Task: estimate the PBEsol result for fluorite-type HgF$_{2}$.
Answer: Poisson's ratio ν$_{H}$ in the Hill approximation 0.426 and v$_{L}$ (polycrystal) 3.651 km/s

Q: What does PBEsol give for cubic CdS (No. 216) (-1.5% biaxial strain in the (111) plane)?
A: The Poisson's ratio ν$_{H}$ in the Hill approximation is 0.382, the v$_{L}$ (polycrystal) is 4.236 km/s, the shear sound speed (polycrystalline) is 1.849 km/s and the elastic Debye temperature θ$_{D}$ is 214.2 K.
When unstrained CdS (P63mc) is measured, the Poisson's ratio is 0.364 (isotropic average of measured elastic constants) and the Debye temperature is 219 K. When unstrained CdS (hexagonal, point group 6mm, P63mc) is measured, the longitudinal speed of sound is 4500 m/s (single crystal, extensional mode) and the transverse speed of sound is 1800 m/s (single crystal, shear mode).

Q: What does PBEsol give for antifluorite Na$_{2}$Te (at 4 GPa)?
A: The Poisson's ratio ν$_{H}$ in the Hill approximation is 0.354, the v$_{L}$ (polycrystal) is 3.856 km/s, the shear sound speed (polycrystalline) is 1.834 km/s and the elastic Debye temperature θ$_{D}$ is 203.5 K.

Task: estimate the PBEsol result for β-Li$_{3}$Sb (at 1.5 GPa).
Answer: Poisson's ratio ν$_{H}$ in the Hill approximation 0.188, v$_{L}$ (polycrystal) 4.735 km/s, shear sound speed (polycrystalline) 2.934 km/s and elastic Debye temperature θ$_{D}$ 379.3 K

Q: What does PBEsol give for diamond cubic Sn (at 6 GPa)?
A: The Poisson's ratio ν$_{H}$ in the Hill approximation is 0.352, the v$_{L}$ (polycrystal) is 3.974 km/s, the shear sound speed (polycrystalline) is 1.898 km/s and the elastic Debye temperature θ$_{D}$ is 201.7 K.
Experiment gives Sn (I41/amd) at ambient pressure a Poisson's ratio of 0.36 and a transverse speed of sound of 1670 m/s, or 1.67 km/s (298 K, rolled). Experiment gives Sn (gray, Fd-3m) at ambient pressure a Debye temperature of 210 K (calorimetric, low-temperature limit). Experiment gives Sn (phase not stated) at ambient pressure a longitudinal speed of sound of 3.32 km/s (plate (bulk) velocity).

Task: estimate the PBEsol result for zinc-blende BP (No. 216) (at 10 GPa).
Answer: Poisson's ratio ν$_{H}$ in the Hill approximation 0.169, v$_{L}$ (polycrystal) 11.77 km/s, shear sound speed (polycrystalline) 7.431 km/s and elastic Debye temperature θ$_{D}$ 1096 K
Experiment gives BP (F-43m) at ambient pressure a Poisson's ratio of 0.19 and a Debye temperature of 985 K.

Q: What does PBEsol give for Rb$_{2}$SiF$_{6}$ (No. 225)?
A: The Poisson's ratio ν$_{H}$ in the Hill approximation is 0.312, the v$_{L}$ (polycrystal) is 3.052 km/s, the shear sound speed (polycrystalline) is 1.596 km/s and the elastic Debye temperature θ$_{D}$ is 209.0 K.

Q: What does PBEsol give for CsCl-type RuAl?
A: The Poisson's ratio ν$_{H}$ in the Hill approximation is 0.276, the v$_{L}$ (polycrystal) is 6.829 km/s, the shear sound speed (polycrystalline) is 3.797 km/s and the elastic Debye temperature θ$_{D}$ is 533.0 K.
In the lab, it shows a Poisson's ratio of 0.28 (polycrystal, experimental column of Table 8).